Na<sub>2</sub>BaMgPNO<sub>8</sub> in #143, +1.2% [11-20] uniaxial strain
functional: PET-OMAD-S (machine-learned potential)
atomic volume: 11.9 Å³/atom

cuprous chromite (CuCrO<sub>2</sub>) in #12
functional: DFT (r2SCAN)
electron effective mass m*: 0.85 mₑ

L10 NiFe, (100) biaxial strain, ε = -1.5%
functional: DFT (PBEsol)
atomic volume: 10.5 Å³/atom
measured: unstrained NiFe (P4/mmm): volume 11.49 Å³/atom (diffraction)

SZO (SrZrO<sub>3</sub>) in #38
functional: SevenNet-l3i5+D3(BJ) (machine-learned potential)
ΔE<sub>f</sub>: -3.27 eV atom⁻¹
measured: SrZrO3 (Pnma): formation enthalpy -1767.3 kJ/mol (298 K)

BiGaO<sub>3</sub> in #194
functional: SevenNet-0 (machine-learned potential)
ΔE<sub>f</sub>: -1.49 eV atom⁻¹

TaPd in #129
functional: DFT (PBE)
electronic density of states near the Fermi level (within about 0.2 eV): 0.551 states/eV per atom
average v<sub>F</sub>: 4.467 10⁵ m/s
direction-averaged Drude plasma frequency: 4.808 eV
in-plane Drude plasma frequency: 5.261 eV
bare c-axis plasma frequency ω<sub>p</sub>,c: 3.744 eV
directionally averaged resistivity–mean free path product: 11.86 10⁻¹⁶ Ω m²

TiWO<sub>5</sub> in #26
functional: DFT (PBEsol)
ΔE<sub>f</sub>: -2.47 eV atom⁻¹

NaAgNiO<sub>2</sub> in #36
functional: PBE+U
largest single-site spin moment (m<sub>max</sub>): 0.000 μB